{"formula": "MgLa3", "sg": "Pm-3m", "xc": "PBE", "remark": "doubtful", "mean Fermi velocity ⟨vF⟩ [10⁵ m/s]": 3.498}
{"formula": "Au3Ag3Sn2", "sg": "Amm2", "case": "-2.4% biaxial strain in the (001) plane", "xc": "LDA", "calculated Eg [eV]": 0.00}
{"formula": "SrCu2O2", "sg": "I41/amd", "case": "+1% equibiaxial strain in (110)", "xc": "PET-OMat-S (machine-learned potential)", "mean atomic volume [A^3/atom]": 15.1}
{"formula": "ordered SnSe1.5S0.5", "case": "two-dimensional (2D) nanosheet", "xc": "PBE", "electron affinity (EA) [eV]": 5.37}
{"formula": "Bi3Sb2Te5", "sg": "R-3m", "case": "under uniaxial strain of +1% in the [0001] direction", "xc": "PET-OMAD-S (machine-learned potential)", "mean atomic volume [A^3/atom]": 31.2}
{"formula": "MoFe2B4", "sg": "Immm", "case": "under uniaxial strain of +0.75% in the [001] direction", "xc": "PBEsol", "net spin moment [μB per atom]": 0.20}
{"formula": "orthorhombic TiNiSi", "sg": "Pnma", "measured": "a = 6.148, b = 3.67, c = 7.017 Å (diffraction, on the paper's own axes)", "xc": "PBEsol", "a [Å]": 6.093, "cell length b [Å]": 3.627, "unit-cell parameter c [Å]": 6.952, "theoretical density [g cm⁻³]": 5.822, "average nearest-neighbor distance ⟨dNN⟩ [Å]": 2.375, "smallest first-neighbour distance of silicon [Å]": 2.283}
{"formula": "Ga7P4Sb3", "sg": "Cm", "xc": "PET-MAD-S 1.6 (machine-learned potential)", "Hill-averaged shear modulus GH [GPa]": 40.49, "isotropic Young's modulus in the Voigt–Reuss–Hill (VRH) scheme [GPa]": 99.94, "polycrystalline Poisson's ratio ν (Hill average)": 0.234, "empirical Vickers hardness estimate [GPa]": 6.114, "polycrystalline longitudinal elastic wave velocity vl [km s⁻¹]": 4.871, "shear sound speed (polycrystalline) [km s⁻¹]": 2.870}
{"formula": "Sr2CrReO6", "sg": "Fm-3m", "case": "-1.2% biaxial strain in the (110) plane", "xc": "PBEsol", "remark": "doubtful", "mean atomic volume [A^3/atom]": 11.4}
{"formula": "TmFeGe3", "sg": "Pm-3m", "xc": "PBE", "remark": "4f levels left out", "calculated lowest unoccupied minus highest occupied band energy on the Brillouin-zone sampling grid (can exceed the band gap, 0 if smaller than 0.1 eV) [eV]": 0.00}
{"formula": "Ni2Al5", "sg": "P63/mmc", "xc": "EAM (force field)", "remark": "doubtful: it relaxed to a cell whose proportions differ from the given one's by over 8%", "C44 [GPa]": 26.55, "polycrystalline Poisson's ratio ν (Hill average)": 0.370, "polycrystalline longitudinal elastic wave velocity vl [km s⁻¹]": 5.594, "shear sound speed (polycrystalline) [km s⁻¹]": 2.539, "Debye temperature from elastic wave velocities [K]": 340.0}
{"formula": "Nb3AsP2", "sg": "Cm", "case": "Cm order with 42% unlike pairs", "xc": "PET-MAD-S 1.6 (machine-learned potential)", "mean atomic volume [A^3/atom]": 16.5}
{"formula": "W3Mo2", "sg": "Fmmm", "case": "-1% biaxial strain in the (001) plane", "xc": "EAM (force field)", "elastic strain energy [meV per atom]": 5.315, "mean in-plane normal stress in the tension-positive convention [GPa]": -5.492}
{"formula": "WMo2C3", "sg": "P-6m2", "case": "under uniaxial strain of +1% in the [1-100] direction", "xc": "PET-MAD-S 1.6 (machine-learned potential)", "elastic strain energy [meV per atom]": 1.492, "tension-positive uniaxial stress [GPa]": 4.637}
{"formula": "BaFCl", "sg": "F-43m", "xc": "HSE06@PBE", "calculated minimum direct energy gap [eV]": 8.034}
{"formula": "CsCl-type MnPd", "measured": "MnPd (CuAuI type, P4/mmm): ordered moment 4.4 μB (for Mn, 298 K, neutron diffraction)", "xc": "WC", "remark": "not the ground state", "average DOS within approximately ±0.2 eV of the Fermi level [states/eV per atom]": 0.568, "degree of spin polarisation around EF [%]": -51.90, "highest spin magnetic moment among all atomic sites [Bohr magnetons]": 3.962}
{"formula": "Mg3Zn3W2N8", "sg": "Pm", "case": "+3% biaxial strain in the (001) plane, other dimensions held", "xc": "HSE06@PBE", "calculated minimum direct energy gap [eV]": 4.193}
{"formula": "Cu2InGaO4", "sg": "P-3m1", "xc": "PBE", "a [Å]": 3.178, "unit-cell parameter c [Å]": 11.65, "theoretical density [g cm⁻³]": 6.120, "average nearest-neighbor distance ⟨dNN⟩ [Å]": 1.923}
{"formula": "WRe2S3Se3", "case": "two-dimensional (2D) nanosheet, biaxial in-plane strain ε = +2%", "xc": "PBEsol", "elastic strain energy [meV per atom]": 9.419, "avg. in-plane σ2D (tension > 0) [N/m]": 2.518}
{"formula": "ZnCl2", "sg": "R-3m", "case": "at 1.5 GPa", "xc": "PBE+D3(BJ)", "static relative permittivity": 8.9}
{"formula": "LiPbTiH6", "sg": "I-4m2", "xc": "vdW-DF-cx", "highest spin magnetic moment among all atomic sites [Bohr magnetons]": 0.417}
{"formula": "LaYTa2O8", "sg": "P2", "case": "under uniaxial strain of -0.8% in the [001] direction", "xc": "SevenNet-l3i5+D3(BJ) (machine-learned potential)", "elastic strain energy [meV per atom]": 0.511, "tension-positive uniaxial stress [GPa]": -1.526}
{"formula": "Ga2AlAs3", "sg": "P3m1", "xc": "PBEsol", "lowest zone-center optical phonon frequency (negative if imaginary) [1/cm]": 54.83}
{"formula": "Pb2ZrTiO6", "sg": "Pmm2", "case": "-1% equibiaxial strain in (100)", "xc": "r2SCAN", "calculated Eg [eV]": 2.65}
{"formula": "MgAg2", "sg": "C2/c", "xc": "LAK", "calculated Eg [eV]": 0.00}
{"formula": "MgP2ZrS6", "case": "two-dimensional (2D) nanosheet", "xc": "PBE", "average nearest-neighbor distance ⟨dNN⟩ [Å]": 2.205, "z_max − z_min of the atomic positions [Å]": 3.174, "a [Å]": 6.202, "mean Zr-site bond distance (CN = 6) [Å]": 2.626}
{"formula": "CdZnSSe", "sg": "Pmm2", "measured": "Cd0.5Zn0.5S0.5Se0.5 (wurtzite, P63mc): band gap 2.45 eV (film, 300 K, optical transmission)", "xc": "r²SCANh", "calculated Eg [eV]": 2.05}
{"formula": "Mg4CuO5", "sg": "I4/mmm", "xc": "PBEsol", "mean atomic volume [A^3/atom]": 9.3}
{"formula": "VTi2C2N", "sg": "P-3m1", "xc": "PET-OMAD-S (machine-learned potential)", "E_f [eV per atom]": -1.19}
{"formula": "CaBaTi2O6", "sg": "P4/mmm", "case": "lattice parameters set to CaPbTi2O6 values", "xc": "AM05", "calculated minimum direct energy gap [eV]": 2.088}
{"formula": "BaCaZr2O6", "sg": "P4/mmm", "xc": "r2SCAN", "bulk modulus K [GPa]": 165}
{"formula": "Si4C3Ge", "sg": "Amm2", "case": "under uniaxial strain of +0.8% in the [010] direction", "xc": "r2SCAN", "mean atomic volume [A^3/atom]": 12.7}